Calculations on a (110)-oriented slab of CdS (slab thickness of about 10 Å) with HSE06@PBE yield an E_vac − E_CBM of 4.11 eV. Calculations on the neutral zinc vacancy in rhombohedral ZnNi3O4 in R-3m, no. 166 (cell size N_atoms = 32) with PBEsol+U (remark: doubtful: the moment doesn't fit the electron count, so bands are partly filled on this k-mesh) yield a cell spin magnetic moment of 1.262 μB and a largest on-site spin moment of 1.645 μB. Calculations on a (110) slab of tetragonal MgZnO2 in P4/mmm, no. 123 (film 6.4 angstroms in thickness) with PBE yield a surface energy σ of 0.72 J/m2. With PBEsol, we obtain for rhombohedral In3GaSb3P in R3m, no. 160 a mass density of 5.500 g/cc, a mean nearest-neighbour distance of 2.585 Å, a cell length a of 8.865 Å, a cell parameter along the c axis of 10.78 Å, an average nearest-neighbor distance around P (CN = 4) of 2.564 Å and an average nearest-neighbor distance around Sb (CN = 4) of 2.762 Å. With HSE06@PBE, we obtain for a (11-20) slab of trigonal MgHg2S2Se in P3m1, no. 156 (film 4.3 angstroms in thickness) an E_vac − E_CBM of 3.50 eV. With PBEsol, we obtain for a strontium atom occupying a potassium lattice site in tetragonal KBi2 in I4_1/amd, no. 141 (12.5% Sr doping, +3.6% biaxial strain in the (001) plane) (remark: doubtful: the k-mesh, or the interpolation on it, may be too coarse) a cell parameter along the c axis of 9.005 Å, a mean distance between the dopant and its 16 nearest neighbours of 3.978 Å and a per-atom volume change ΔV/V0 of 0.038 %. With PBEsol, we obtain for monoclinic CaMgZn2Sn2Se8 in C2, no. 5 a mh* (harmonic average over directions) of 0.585 m₀. With PET-OMAD-S (machine-learned potential), we obtain for a neutral Si vacancy (next to 2 Mo, 5 Si and 3 W) in WMo2Si6 in C222 (36-atom cell, from the pure elements) a formation enthalpy of 1.04 eV. Calculations on a sheet of WMoO6 in Pmn21 (2 layers) with HSE06@PBE yield an E_vac − E_CBM of 7.15 eV. With HSE03, we obtain for a sheet of W2MoTeS2Se3 (remark: doubtful: it includes the strain energy of another functional's geometry) a ΔE_mix vs. isostructural 2D W2MoS3Se3 and 2D W2MoTe3Se3 of 9.480 meV/atom. With r²SCAN, we obtain for an oxygen atom occupying a nitrogen lattice site (site 1 of 3) in rhombohedral Ti4NbC2N3 in R3m, no. 160 (with 16.7% oxygen) a D(E) averaged from about 0.4 eV below to about 0.4 eV above EF of 0.396 states/eV per atom. Calculations on a (11-20) slab of trigonal SrCdSnH2 in P3m1, no. 156 (film 14.2 angstroms in thickness) with HSE06 yield a computed Eg^dir of 1.119 eV. Calculations on monoclinic InGa3Al2As5N in Cm, no. 8 with WC yield an E_form of -0.28 eV atom⁻¹. With PBEsol, we obtain for a (11-20) slab of hexagonal InGa3C3 in P-6m2, no. 187 (film 3.4 angstroms in thickness) an E_vac − E_CBM of 4.23 eV. Calculations on the neutral bismuth vacancy in rhombohedral BiSbTe3 in R3m, no. 160 (supercell size: 35 atoms, reference: pure elements) with PBE+D3(BJ) yield a formation enthalpy of 2.20 eV. Experimentally, GeSe (orthorhombic layered, Pnma) has an ionisation energy of 5.48 eV (XPS). Calculations on a freestanding sheet of α-GeSe in Pnma, no. 62 (layer count 1) with rVV10 yield an ionization potential (IP) of 4.78 eV. Calculations on a mercury atom occupying an aluminum lattice site (site 1 of 2) in triclinic InGaAlAs3 in P1, no. 1 (1 of 4 replaced) with r²SCAN yield a computed width of the largest electronic gap close to EF of 0.497 eV and a computed ε(lowest unoccupied) − ε(highest occupied) of 0.000 eV. Calculations on tetragonal Hf5Te4 in I4/m, no. 87 with PBE yield an E_form of -0.64 eV atom⁻¹. With PBE+D3(BJ), we obtain for monoclinic WMo3Se2Te6 in Pm, no. 6 an E_form of -0.28 eV atom⁻¹. With PBEsol, we obtain for orthorhombic Nb3CN2 in Amm2, no. 38 a D(E) averaged from about 0.4 eV below to about 0.4 eV above EF of 0.262 states/eV per atom. With PBE, we obtain for cubic Al4MgZnO8 in F-43m, no. 216 a cell volume per atom of 9.7 Å³/atom. As measured, Si3N4 (amorphous) has an electron affinity of 2 eV. Calculations on the (0001) surface of beta-Si3N4 in P63/m (4.4 Å film) with PBEsol yield an E_vac − E_CBM of 4.69 eV. With LDA, we obtain for a freestanding sheet of HfSTe (remark: doubtful) a D(E) averaged from about 0.4 eV below to about 0.4 eV above EF of 0.208 states/eV per atom. With r²SCAN, we obtain for a molybdenum atom occupying a tungsten lattice site in tetragonal TiWAl6 in P4/mmm, no. 123 (1 of 4 replaced) a cell length a of 3.797 Å, a cell parameter along the c axis of 8.399 Å, a mean distance between the dopant and its 12 nearest neighbours of 2.787 Å and a per-atom volume change ΔV/V0 of 0.013 %.